monoclinic Au$_5$Cu$_4$Ga$_2$ (C2/m, no. 12) by DFT (PBEsol) -> cell volume per atom 15 A^3/atom
orthorhombic Rb$_2$PdO$_2$ (Cmc2$_1$, no. 36) by r²SCAN+D3(BJ) -> cell volume per atom 18 A^3/atom
monoclinic Sn$_2$PtS$_5$Se (Cm, no. 8) by PET-MAD-S 1.6+D3(BJ) (machine-learned potential) -> cell volume per atom 22 A^3/atom
orthorhombic ZrNb$_2$C$_3$ (Immm, no. 71) by r2SCAN meta-GGA -> cell volume per atom 12 A^3/atom
rhombohedral Al$_6$PAs$_5$ (R3, no. 146) by HSE06 hybrid DFT -> cell volume per atom 22 A^3/atom
rhombohedral CaS$_2$C$_2$O$_6$F$_6$ (R$\bar{3}$, no. 148) by SevenNet-0+D3(BJ) (machine-learned potential) -> cell volume per atom 15 A^3/atom
trigonal SrMgAlSi$_3$ (P3m1, no. 156) by vdW-DF2 -> cell volume per atom 22 A^3/atom
Ag4Cu2Ni3 (Cm) by DFT (PBEsol) -> cell volume per atom 13 A^3/atom
Hf2WTiTe8 (C2/m) by rev-vdW-DF2 -> cell volume per atom 27 A^3/atom
tetragonal Nb$_4$VIr$_5$ (P4/mmm, no. 123) by PET-MAD-S 1.6 (machine-learned potential) -> cell volume per atom 15 A^3/atom
tetragonal Sr$_4$PdAu$_7$Sn$_2$Ge$_6$ (I$\bar{4}$2m, no. 121) by DFT (PBEsol) -> cell volume per atom 22 A^3/atom
tetragonal Ta$_5$Fe (P4/mmm, no. 123) by DFT (PBEsol) -> cell volume per atom 16 A^3/atom
Au3Cu (Pmmn) by r2SCAN meta-GGA -> cell volume per atom 16 A^3/atom [observed: Au3Cu (Pm-3m): volume 17.07 Å³/atom (diffraction)]
tetragonal Ta$_2$Ru (I4/mmm, no. 139) by DFT (PBEsol) -> cell volume per atom 16 A^3/atom
monoclinic Ag$_8$Al$_3$Ga (Cm, no. 8) by r2SCAN meta-GGA -> cell volume per atom 17 A^3/atom
Au2CuIn (I4/mmm) by DFT (PBEsol) -> cell volume per atom 17 A^3/atom
Au5BiS4 (P-1) by r2SCAN meta-GGA -> cell volume per atom 24 A^3/atom
orthorhombic TiCo$_2$Ga$_3$ (Cmcm, no. 63) by HSE06 hybrid DFT -> cell volume per atom 14 A^3/atom
monoclinic Ag$_4$Hg$_2$SeSI$_4$ (Cm, no. 8) by r2SCAN meta-GGA -> cell volume per atom 32 A^3/atom
CsCl-type CoAl by PET-OMat-S (machine-learned potential) -> cell volume per atom 12 A^3/atom
Sb4SiSe8 (F-43m) by DFT (PBEsol) -> cell volume per atom 28 A^3/atom
trigonal Ba$_2$SrTiAl$_2$O$_9$ (P$\bar{3}$m1, no. 164) by MACE-MPA-0 (machine-learned potential) -> cell volume per atom 12 A^3/atom
Sn4GeSSe9 (Cm) by rVV10 -> cell volume per atom 26 A^3/atom
alpha-quartz GeO$_2$ (P3$_2$21, no. 154) by MACE-MPA-0 (machine-learned potential) -> cell volume per atom 14 A^3/atom [observed: volume 13.53 Å³/atom (diffraction)]